DFT results

Crystal	Space group	System	Theory	Remark	Result	observed
rhombohedral CSi3	R3m	+1.2% biaxial strain in the (0001) plane	DFT (r2SCAN)	-	theoretical E_gap 0.00 eV	-
wurtzite-derived orthorhombic ZnSnN2	Pna21	-	DFT (PBE)	-	volume 13.9 Å3/atom	-
WSSe	-	sheet, -0.8% biaxial strain in its plane	DFT (r2SCAN)	doubtful	EA 4.04 eV	-
rhombohedral In3Ga4Sb7	R3m	-	PET-OMAD-S (machine-learned potential)	-	Hill shear modulus 22.38 GPa; E_VRH 57.36 GPa; C11 77.01 GPa; C12 27.83 GPa; C13 24.60 GPa; C33 85.84 GPa	-
cubic BaHF	F-43m	on the lattice of SrHF	PBE0	-	theoretical E_gap 5.53 eV	-
Sn	Pm-3m	-	DFT (PBEsol)	-	Hill shear modulus 13.48 GPa; E_VRH 37.37 GPa; C11 127.8 GPa; C12 18.12 GPa; C44 2.26 GPa	Sn (I41/amd): shear modulus 18.4 GPa (cast), Young's modulus 50 GPa
cubic FePd	Pm-3m	-	r2SCAN+rVV10	not the ground state; doubtful: it includes the strain energy of another functional's geometry	formation energy from the elements -0.01 eV per atom	-
orthorhombic In2AlP2Sb	Imm2	-	DFT (PBEsol)	-	volume 26.3 Å3/atom	-
rhombohedral K2LiLuCl6	R-3m	-	hybrid DFT (HSE06)	-	theoretical E_g (direct) 6.439 eV	-
rhombohedral Zr2NSe	R-3m	-	DFT (PBE)	-	density of states N(E) averaged over approximately E_F ± 0.2 eV 0.431 states/eV per atom; ⟨v_F⟩ 4.826 10⁵ m/s	-
orthorhombic ScY2AlN4	Cmmm	-	vdW-DF-cx	-	hole effective mass (harmonic mean over directions) 0.318 m_e	-
orthorhombic BiPb2TaO6	Amm2	-	DFT (PBE)	without LO-TO splitting	highest optical phonon frequency at Γ 796 cm^-1	-
monoclinic TaAs2	C2/m	-	r2SCAN+rVV10	doubtful: it includes the strain energy of another functional's geometry	formation energy from the elements -0.55 eV per atom	-
RbAgF3	I4/mcm	-	DFT (PBE)	-	volume 17.4 Å3/atom	volume 16.94 Å³/atom (diffraction)
orthorhombic HfTi2ZrO8	Pmmm	-	DFT (PBE)	-	theoretical E_gap 2.08 eV	-
hexagonal LaH2F	P6/mmm	-	DFT (PBEsol)	-	lowest zone-centre optic mode frequency (negative when imaginary) 46.31 cm^-1; ε_∞ (isotropic average) 3.985	-